DFT results

compound, space group, case, theory, remark, result, expt.
Nb2ZrC3, "Immm, #71", -, r²SCAN, -, magnetic moment per atom 0.00 Bohr magnetons per atom, -
beta-PbO, "Pbcm, #57", -, optB86b-vdW, -, density 9.49 g cm⁻³; energy relative to competing phases -190 meV atom⁻¹, "density = 9640 kg/m³ (yellow, 298 K)"
SrGeTeO6, "P312, #149", -, r²SCAN, -, density 5.25 g cm⁻³; E_coh 4.74 eV atom⁻¹, -
TaS4, "P4/mcc, #124", -, r²SCAN, -, V/N 18.8 Å3/atom, -
GaCaO2Cl, "C2/m, #12", -, r2SCAN+rVV10, -, calculated bandgap 4.51 eV, -
perovskite NaSbO3, -, -, HSE, -, calculated min. direct gap 3.05 eV; density 5.68 g cm⁻³; energy relative to competing phases 71 meV atom⁻¹, "NaSbO3 (R-3): density = 4.8 g/cm³ (powder, commercial grade, about 95% pure); NaSbO3 (ilmenite, R-3): band gap = 3.6 eV"
Nb2CuSi2, C2/m, -, r²SCAN, -, density 7.00 g cm⁻³; energy relative to competing phases 55 meV atom⁻¹; E_coh 5.74 eV atom⁻¹; total DOS at the Fermi energy 0.43 per eV per atom, -
Ti8GeSi7, P-1, compare: mixture, DFT-LDA, -, LDA equilibrium volume 14.27 Å3/atom; LDA formation energy -0.829 eV atom⁻¹, -
Ir3Sn4, Pnma, -, GGA-PBEsol, -, rigidity modulus 56 GPa; E-modulus 149 GPa, -
Lu4Ba3O9, "R3, #146", -, HSE, -, calculated min. direct gap 4.99 eV; calculated electronic band gap Eg with SOC included 4.96 eV, "band gap = 5.64 eV (powder, diffuse reflectance)"
ScLaSrO4, "Cmc2_1, #36", -, "PBEsol ΔSCF, scaled to measurement", -, estimated lowest 4f→5d absorption energy of Ce³⁺ 3.46 eV, -
GaPd6Sc, "Cmmm, #65", (221) surface, r²SCAN, -, r²SCAN adsorption energy of H -0.75 eV; r²SCAN adsorption energy of O -0.04 eV; difference in adsorption energies (H minus O) at the r²SCAN level -0.71 eV, -
IrFe4, "I4/m, #87", (312) surface, r²SCAN, -, electron work function 4.26 eV, -
BeGeSb2, I-42d, (110) surface, RPBE, "on (110), O next to Be, H to Sb", "activation barrier Ea for H2O(ads) dissociation calculated with the RPBE functional 0.57 eV; ETS for H2O dissociation in RPBE -0.119 eV; final-state energy EFS for H2O dissociation (adjacent fragments, RPBE) -0.49 eV", -
Nb4Ta4Ti, "I4/mmm, #139", -, r²SCAN, -, V/N 17.9 Å3/atom, -
GaSr2SbO6, "C2/m, #12", (11-1) surface, "band alignment (HSE06, as a correction to r2SCAN+rVV10)", from the mean of two faces 2.1 eV apart; about 1.0 eV less on a face of like energy, lower of the HSE06 electron and hole injection barriers from InP 0.40 eV, -
V6SiSb, "Pm-3, #200", -, r²SCAN, -, formation enthalpy -0.37 eV atom⁻¹, -
TlCsO2, "P6_3/mmc, #194", -, r²SCAN, -, density 8.40 g cm⁻³; E_coh 3.17 eV atom⁻¹, -
Ni3Th3As4, "I-43d, #220", -, r²SCAN, -, magnetic moment per atom 0.00 Bohr magnetons per atom, -
Lu3Ga5O12, Ia-3d, interstitial Al, "r2SCAN, against HSE06's band edges", -, "deepest defect energy level (above the VBM or below the CBM, whichever is closer) 1.48 eV", -
Ta2Ca4O9, "P-3c1, #165", -, r²SCAN, -, rigidity modulus 57 GPa; E-modulus 148 GPa, -
Be2Ge2AsP3, "C2, #5", -, "the study of doping limits (r2SCAN+rVV10, against HSE06's band edges)", -, n-type doping limit below the conduction band minimum 0.07 eV; p-type Fermi-level pinning energy above the valence-band maximum -0.26 eV, -
GaNbHfC, "P6_3mc, #186", -, r²SCAN, -, rigidity modulus 111 GPa; E-modulus 275 GPa, -
TlY3N2, P63/mmc, -, r²SCAN, -, density 7.29 g cm⁻³; energy relative to competing phases 24 meV atom⁻¹; E_coh 5.45 eV atom⁻¹; total DOS at the Fermi energy 0.30 per eV per atom, -
La4Te3S, "R-3m, #166", -, r2SCAN+rVV10, -, formation enthalpy -1.98 eV atom⁻¹, -
Cd3TeSe2, "Fdd2, #43", -, "the study of doping limits (r2SCAN+rVV10, against HSE06's band edges)", -, n-type doping limit below the conduction band minimum -0.68 eV; p-type Fermi-level pinning energy above the valence-band maximum -0.08 eV, -
W17Zn18AgN36, "P-6m2, #187", (001) surface, r²SCAN, -, surface energy σ 1.59 J m-2, -
cubic BaZrO3, Pm-3m, interstitial H, "the study of a defect (r2SCAN, against HSE06's band edges)", -, E_f(defect) at EF = (EV + EC)/2 for the most favorable chemical potentials 0.91 eV, -
Mn3BaO6, "P2_1/c, #14", -, r²SCAN, -, magnetic moment per atom 0.00 Bohr magnetons per atom, -
TiSiO4, F-43m, interstitial C, r²SCAN, -, volume change on inserting one C atom -14.6 Å^3; total magnetic moment of the cell with one extra C atom relative to the pristine cell 0.00 μ_B, -
SnBi12O20, "I23, #197", Cr_{Bi}, "r2SCAN, against HSE06's band edges", -, "depth of the donor charge transition level from the CBM 1.66 eV; acceptor energy level EA measured from the top of the valence band 2.81 eV; deepest defect energy level (above the VBM or below the CBM, whichever is closer) 1.66 eV; defect PL peak position 0.69 eV; defect capture barrier Eb (classical) 0.10 eV", -
Rh4HfMg3, "P4/mmm, #123", (001) surface, r²SCAN, -, surface energy σ 1.84 J m-2, -